Simulation summary

Q: What does rVV10 give for PbSiP2 in R3m (at 2 GPa)?
A: The lattice parameter a is 3.757 Å, the c is 24.82 Å, the mass density is 4.881 g/cc, the avg. NN distance r$_{NN}$ is 2.356 Å, the shortest Si–neighbor distance in the first coordination shell is 2.205 Å and the maximum first-shell Si–neighbour separation r$_{max}$ is 2.362 Å.

Q: What does PBE give for Ge$_{2}$Si$_{3}$C$_{3}$Sn$_{2}$ in R3m (ε$_{biax}$ = +0.8% in the (0001) plane)?
A: The lattice parameter a is 3.656 Å, the c is 45.09 Å, the mass density is 4.800 g/cc, the avg. NN distance r$_{NN}$ is 2.112 Å, the shortest Ge–neighbor distance in the first coordination shell is 2.326 Å and the maximum first-shell Ge–neighbour separation r$_{max}$ is 2.397 Å.

Q: What does GFN1-xTB (tight binding) give for ordered WTiS$_{3.5}$Se$_{0.5}$ in Pm?
A: The density of electronic states g(E) within roughly 0.4 eV on either side of the Fermi level is 0.633 states/eV per atom.

Q: What does PBE give for the lead titanium tin selenide PbTi$_{2}$SnSe$_{6}$ in P4/mmm?
A: The ΔH$_{f}$ is -0.54 eV per atom.

Q: What does r2SCAN give for the strontium lanthanum copper oxide SrLaCuO$_{4}$ in Cmcm?
A: The ΔH$_{f}$ is -2.52 eV per atom.

Q: What does MACE-MPA-0 (machine-learned potential) give for the hafnium molybdenum nitride HfMoN$_{2}$ in P-3m1?
A: The volume per atom is 11.3 Å³/atom.

Task: estimate the PBE result for hexagonal barium titanium sulfide in P6$_{3}$/mmc (under 4.5 GPa pressure).
Answer: change in cell volume -8.226 %

Q: What does PBEsol give for rutile-type nickel fluoride (+1.6% [110] uniaxial strain)?
A: The volume per atom is 11.0 Å³/atom.
In experiments on unstrained NiF2 (P42/mnm), the volume is 11.11 Å³/atom (diffraction).

Task: estimate the LDA result for WMoB4 in P-3m1 (P-3m1 order with 0% unlike pairs) (remark: doubtful: it includes the strain energy of another functional's geometry).
Answer: ΔH$_{f}$ -0.44 eV per atom

Task: estimate the PBE result for ordered Ga$_{0.5}$Al$_{0.5}$P in R3m.
Answer: compression modulus 80 GPa

Task: estimate the MACE-MPA-0 (machine-learned potential) result for the magnesium zinc sulfide Mg$_{2}$ZnS$_{3}$ in Immm.
Answer: ΔH$_{f}$ -1.11 eV per atom

Task: estimate the HSE06 result for Na$_{3}$AsP$_{2}$H$_{18}$ in P-3m1.
Answer: calculated bandgap energy 0.92 eV

Task: estimate the PBE result for α′-Ag3In in Pm-3m.
Answer: lattice parameter a 4.237 Å, mass density 9.573 g/cc and avg. NN distance r$_{NN}$ 2.996 Å
When Ag3In (Pm-3m) is measured, a = 4.144 Å (diffraction).

Task: estimate the revPBE result for the Ag-In-Au compound AgIn$_{2}$Au in Cmmm (remark: doubtful: it includes the strain energy of another functional's geometry).
Answer: ΔH$_{f}$ 0.09 eV per atom

Task: estimate the optB88-vdW result for γ-indium monoselenide in R3m.
Answer: volume per atom 30.9 Å³/atom

Task: estimate the WC result for the yttrium gallium aluminum nitride YGaAl$_{2}$N$_{4}$ in P-42m.
Answer: calculated lowest direct band-gap energy E$_{dir}$ 2.518 eV

Q: What does GW (G₀W₀@PBE) give for cubic cadmium sulfide in F-43m?
A: The calculated lowest direct band-gap energy E$_{dir}$ is 1.792 eV.
Experiment gives CdS (F-43m) a band gap of 2.42 eV (sphalerite, 298 K).

Q: What does MACE-MPA-0 (machine-learned potential) give for SiZrCrN$_{3}$ in P3m1?
A: The compression modulus is 191 GPa.

Q: What does r2SCAN give for the W-Pb compound WPb$_{2}$ in P6$_{2}$22?
A: The volume per atom is 22.2 Å³/atom.

Q: What does MACE-MPA-0 (machine-learned potential) give for HgMoNSb in P3m1?
A: The Hill-averaged shear modulus G$_{H}$ is 13.97 GPa, the Hill-averaged Young's modulus is 37.50 GPa, the C11 is 53.73 GPa, the C12 is 31.18 GPa, the C13 is 23.09 GPa and the C33 is 103.7 GPa.

Q: What does r2SCAN give for WMoN2 in P63/mmc?
A: The lowest q = 0 optical phonon frequency ν$_{opt}$ (minus sign if imaginary) is 78.88 cm⁻¹.

Task: estimate the rigid-ion Morse (force field) result for Nd2ZnTiO6 in P4/mmm (at 10 GPa).
Answer: volume per atom 11.6 Å³/atom

Task: estimate the LDA result for Zr10AlPb6Sn in P-31m (+2.25% uniaxial strain along [11-20]).
Answer: density of electronic states g(E) within roughly 0.4 eV on either side of the Fermi level 0.643 states/eV per atom

Task: estimate the PBEsol result for ordered Hf$_{0.75}$Zr$_{0.25}$O$_{2}$ in Pmm2 (ε$_{biax}$ = +2.25% in the (100) plane).
Answer: directionally averaged hole effective mass (harmonic mean) 1.211 m_e and mean biaxial stress (tension positive) 5.995 GPa

Task: estimate the PBEsol result for the Fe-Co-Ga compound FeCoGa$_{2}$ in P4/mmm (-3.6% [110] uniaxial strain).
Answer: ⟨ε$_{⊥}$⟩ 1.158 %

Q: What does LDA give for the lithium calcium titanium hydride LiCaTiH$_{6}$ in F-43m?
A: The magnetic moment is 0.11 μ_B/atom.

Task: estimate the PBE result for a freestanding sheet of Ca$_{2}$FeO$_{3}$Cl (in-plane strain: -2%, biaxial).
Answer: WF 4.82 eV

Task: estimate the SevenNet-l3i5 (machine-learned potential) result for the yttrium scandium aluminum nitride YSc$_{6}$AlN$_{8}$ in Pm.
Answer: volume per atom 11.7 Å³/atom

Task: estimate the PBE+D3(BJ) result for HfTeSe in P-3m1.
Answer: lattice parameter a 3.779 Å, c 25.50 Å, mass density 8.110 g/cc, avg. NN distance r$_{NN}$ 2.768 Å, shortest Se–neighbor distance in the first coordination shell 2.678 Å and maximum first-shell Se–neighbour separation r$_{max}$ 2.684 Å

Q: What does PBE give for the lithium lanthanum tin oxide LiLaSn$_{2}$O$_{6}$ in P4/mmm?
A: The mass density is 5.878 g/cc, the avg. NN distance r$_{NN}$ is 2.192 Å, the lattice parameter a is 4.050 Å, the c is 8.254 Å and the Li-site bond length averaged over the 12 nearest neighbours is 3.007 Å.

Q: What does HSE06@PBE give for Cd$_{3}$In$_{2}$GeO$_{8}$ in Cm?
A: The calculated lowest direct band-gap energy E$_{dir}$ is 1.511 eV.

Task: estimate the LAK result for GeZr$_{2}$NbO$_{8}$ in P-4m2 (keeping the HfZr$_{2}$NbO$_{8}$ lattice) (remark: doubtful).
Answer: density of electronic states g(E) within roughly 0.4 eV on either side of the Fermi level 0.212 states/eV per atom